Calculated properties

crystal; symmetry; case; experimental value; functional; calculated band-gap energy [eV]
MgCdZnTe2Se; C2, No. 5; -; -; r²SCAN+SOC; 1.5
MgCdNb2S7; C2, No. 5; -; -; HSE06; 1.2
MgBe2Se3; Cc, No. 9; -; -; PBEsol; 2.5
MgHgTeSe; Pmm2, No. 25; -; -; PBEsol+D3; 0.8
TlGaO2Cl2; C2/c, No. 15; -; -; HSE06+D3(BJ); 3.1
Ta2Pd; P4/nmm; +2.25% shear strain between [001] and [100]; -; HSEsol+SOC; 0.0
CsMgTlF4; I4mm, No. 107; -; -; AK13; 6.2
K4GaI5; I4; -; -; PBEsol; 2.9
In4NP2Bi; Pmm2, No. 25; -; -; r²SCAN+rVV10; 0.0
Ni2AuZn3; P4/mmm; -; -; HISS; 0.0
Rh4Bi4SeS3; R3, No. 146; -; -; PBEsol; 0.3
GaCl2Br; C2/m; at 4.5 GPa; -; sX-LDA; 4.6
Pd; Cmcm, No. 63; -; Pd (phase not stated): band gap 0 eV (a metal, no gap); AM05; 0.0
GeIBr; Pmn21, No. 31; -; -; HISS+SOC; 2.4
TmBi2O4Br; P4/mmm, No. 123; under biaxial strain of +0.75% in the (001) plane; -; v2-sregTM; 0.0
SrHgC2O6; R-3, No. 148; -; -; HSE06; 3.7
Mg3ZnSe2Te2; R3m, No. 160; in the unit cell of Cd3ZnSe2Te2; -; PBEsol0; 2.7
RuNi3; I4/mmm, No. 139; -; -; HSE06; 0.0
Rb2CaF4; I4/mmm, No. 139; -; -; PBE0; 8.7
Ag3AlGa2O6; C2/m, No. 12; uniaxial strain ∥ [001]: -1%; -; GW (G₀W₀@PBEsol); 2.1
LuVO4; Cmcm, No. 63; -; LuVO4 (I41/amd): band gap 3.87 eV (luminescence excitation spectra); HSE06; 4.8
WV; Fd-3m, No. 227; -; -; HSE03; 0.0
Cd5Se3Te2; Imm2, No. 44; (010) in-plane biaxial strain of +1.6%, no out-of-plane cell relaxation; CdSe0.6Te0.4 (hexagonal, P63mc): band gap 1.55 eV (film, optical absorption); HLE17; 1.2
Ta3FeRh2; P4/mmm, No. 123; -; -; HSE06; 0.0